Simulation summary

- CaTe (P63/mmc): r2SCAN meta-GGA bulk modulus 40 GPa [measured: CaTe (Fm-3m): bulk modulus 42 GPa (powder)]
- Bi₂Ga₃InNa₄Sb₁₄ (Pm, No. 6): r2SCAN+rVV10 bulk modulus 26 GPa
- cesium copper oxide (Cs₃Cu₅O₄) (P2₁, No. 4): r2SCAN+U bulk modulus 21 GPa
- Li2PtIn (F-43m): r2SCAN meta-GGA bulk modulus 81 GPa
- cesium yttrium bismuth telluride (CsY₇Bi₂Te₆) (R3̄m, No. 166): r2SCAN+rVV10 bulk modulus 53 GPa
- Na₂LiMg₂In₃ intermetallic (P4̄m2, No. 115): r2SCAN meta-GGA bulk modulus 33 GPa
- gadolinium rhenium manganese boride (Gd₂ReMnB₄) (P2₁/m, No. 11): r2SCAN meta-GGA bulk modulus 149 GPa
- Y₂O₄ (C2/m, No. 12): r2SCAN+rVV10 bulk modulus 148 GPa
- Rb12BaSn5I12 (P3m1): r2SCAN meta-GGA bulk modulus 13 GPa
- barium rhodium boride (BaRh₂B₂) (I4/mmm, No. 139): r2SCAN meta-GGA bulk modulus 98 GPa
- CsB₂PO₆ (Pna2₁, No. 33): r2SCAN meta-GGA bulk modulus 29 GPa
- Cd₂Si₃Se₄S₄ (P4̄, No. 81): r2SCAN meta-GGA bulk modulus 33 GPa
- zinc indium oxide (ZnIn₅O₈) (F4̄3m, No. 216): r2SCAN+rVV10 bulk modulus 155 GPa
- CaB₂C₁₆ (Cm, No. 8): r2SCAN meta-GGA bulk modulus 111 GPa
- holmium ruthenium germanide (HoRuGe) (Pnma, No. 62): r2SCAN meta-GGA bulk modulus 136 GPa
- W₂V₂BiSmO₁₂ (P2₁, No. 4): r2SCAN+U bulk modulus 157 GPa
- Sc2ZrN2 (P-3m1): r2SCAN+D4 bulk modulus 143 GPa
- BaSi2-type BaGe₂: r2SCAN+rVV10 bulk modulus 34 GPa
- aluminum antimonide (AlSb) (Pm3̄n, No. 223): r2SCAN+rVV10 bulk modulus 43 GPa [measured: AlSb (F-43m): bulk modulus 58.17 GPa]
- Ti3GeN (Cmcm): r2SCAN meta-GGA bulk modulus 180 GPa
- FeSn2SbO8 (Cmmm): r2SCAN+U bulk modulus 207 GPa
- Mg3TeO6 (Ia-3): r2SCAN meta-GGA bulk modulus 144 GPa
- La₃Th intermetallic (Pm3̄m, No. 221): r2SCAN meta-GGA bulk modulus 29 GPa
- cesium lithium molybdenum oxide (CsLiMoO₄) (F4̄3m, No. 216): r2SCAN meta-GGA bulk modulus 37 GPa